AlGa2PAs2 in I-4m2, +3% uniaxial strain along [100] by DFT (PBEsol) (remark: without LO-TO splitting) -> highest zone-center phonon frequency 377 cm-1
NiWO4 in P2/c, +3% biaxial strain in the (100) plane by PBEsol+SOC (remark: not the ground state) -> largest spin moment on one atom 1.551 μB, largest orbital moment on one atom, in size 0.167 μB; vs measured: unstrained NiWO4 (P2/c): ordered moment 2.25 μB (single crystal, for Ni, single-crystal neutron diffraction)
TiPt4Al in Cmmm, orthorhombic, +3% biaxial strain parallel to (001) by PET-MAD-S 1.6 (machine-learned potential) (remark: without LO-TO splitting) -> highest zone-center phonon frequency 364 cm-1
NdCoSi3 in I4mm, tetragonal by r2SCAN meta-GGA -> density of states within about 0.2 eV of the Fermi level 0.991 states/eV per atom, spin polarisation near the Fermi level 70.10 %, largest spin moment on one atom 3.172 μB
LaNi2BiC in Cmcm by r2SCAN meta-GGA (remark: without LO-TO splitting) -> highest zone-center phonon frequency 931 cm-1
In5Al2Sb3As4 in R3m, rhombohedral by PET-OMAD-S (machine-learned potential) -> formation energy -0.15 eV/atom
SiGeCl4 in Pmn21, orthorhombic, +3% biaxial strain parallel to (100) by rVV10 -> calculated band gap 1.78 eV
FeNi2MgN in P4/mmm, tetragonal by HSE06 hybrid DFT -> calculated band gap 0.00 eV